Simulation summary

At the r2SCAN level, RbPuIrO6 [C2/m] shows a m(Ir) of -0.36 Bohr magnetons. According to r2SCAN, Zn7Al5 [C2/m] has an electronic DOS at the Fermi energy of 0.31 per eV per atom. At the r2SCAN level, Y3Pt2Ga4 [C2/m] shows an electron occupation of the 4d subshell per yttrium atom of 2.0, a DOS-weighted average of E − E_F over occupied Y 4d states of -2.71 eV, an electron occupation of the 5d subshell per platinum atom of 9.0, a DOS-weighted average of E − E_F over occupied Pt 5d states of -3.48 eV, an electron occupation of the 4s subshell per gallium atom of 1.1 and a DOS-weighted average of E − E_F over occupied Ga 4s states of -6.72 eV. According to r2SCAN shifted to the HSE06 gap, CsCeF5 [Immm] has a static refractive index n(0) of 1.41, an electronic dielectric constant of 1.99, a refractive index at 589 nm of 1.42, a long-wavelength birefringence of 0.069, a birefringence Δn at 589 nm of 0.075 and an Abbe coefficient of 46. As measured, NbS3 (P-1) has a band gap of 1.0 eV (photoconduction edge). As measured, NbS3 (type II, P21/m) has a band gap of 0.38 eV (Peierls (CDW) gap 2Δ, below the Peierls transition, resistivity). At the GW (G0W0 from r2SCAN) level, niobium trisulphide-I [P-1] shows a calculated minimum vertical gap between the valence and conduction bands of 1.37 eV, a QP weight at the VBM of 0.74, a Z(CBM) of 0.75, a calculated energy gap including spin-orbit interaction of 1.10 eV and a calculated direct band gap with SOC of 1.37 eV. According to HSE06, Ba5H(BO3)3 [C2221] has a calculated electronic band gap of 5.11 eV. At the r2SCAN level, MnPd3 [Fm-3m] shows a ΔE_f of -0.29 eV per atom. According to r2SCAN, Sr2NpO2N2 [I4/mmm] has an atomic volume of 16.2 Å^3/atom.